Computed values

## ZrNiGe2 (zirconium nickel germanide) [Pmn2_1], (100) face, 5.9 Å thick layer
PBE results
near-Fermi-level density of states (DOS, window half-width ≈ 0.2 eV): 0.586 states/eV per atom

## Si [Ia-3], (110) surface, 9.4 Å film, hydrogen-capped
PBE results
z_max − z_min of the non-H nuclei in the slab: 9.146 Å
smallest separation between two non-hydrogen atoms: 2.316 Å

## rock-salt rubidium hydride
revPBE+D3(BJ) results
calculated direct gap Eg,dir: 3.099 eV
experimental value: optical gap = 4.91 eV (at an unstated temperature, by optical transmission)

## HfZrGe2O8 [I-4m2], neutral Zr-on-Ge antisite (site 2 of 2), 36-atom cell, from the pure elements
PBE results
remark: doubtful: it includes the strain energy of another functional's geometry
E_form: -2.92 eV

## Sn3Se5S [R3], two-dimensional (2D) nanosheet, layer count 2
HSE06@PBE results
remark: doubtful
electron affinity χ: 5.14 eV

## CdHgZnSe3 [P3m1], (11-20) surface, 4.3 Å film
PBE results
ionization potential: 5.67 eV

## Al2B12CN13 [P1], close pair
HSE06 results
calculated HOMO-LUMO gap: 2.438 eV

## Y4HfTi2SnO14 [C2/m]
LDA results
remark: doubtful: it includes the strain energy of another functional's geometry
enthalpy of mixing ΔH_mix from the R-3m end members Y4Ti3SnO14 and Y4Hf3SnO14: 1.171 meV per atom

## copper(II) oxide [P4_2/mmc]
PBEsol results
a-axis length: 2.906 Å
unit cell dimension c: 5.123 Å
theoretical density: 6.106 g/cm³
mean nearest-neighbour (NN) spacing: 1.937 Å
minimum interatomic distance: 1.937 Å
experimental value: CuO (C2/c): density = 6.4 g/cm³ (293 to 298 K)

## α-germanium monotelluride, (11-20) face, 4.2 Å thick layer
LDA results
remark: doubtful: it includes the strain energy of another functional's geometry
surface energy σ: 0.42 J/m²

## Ga4AlP2As3 [I-4m2], (100) face, 7.9 Å thick layer
HSE06 results
calculated bandgap: 1.74 eV

## hexagonal caesium cadmium bromide
PET-MAD-S 1.6 (machine-learned potential) results
volume: 35.1 Å³/atom
experimental value: CsCdBr3 (P63mc): volume = 34.87 Å³/atom (293 K, diffraction)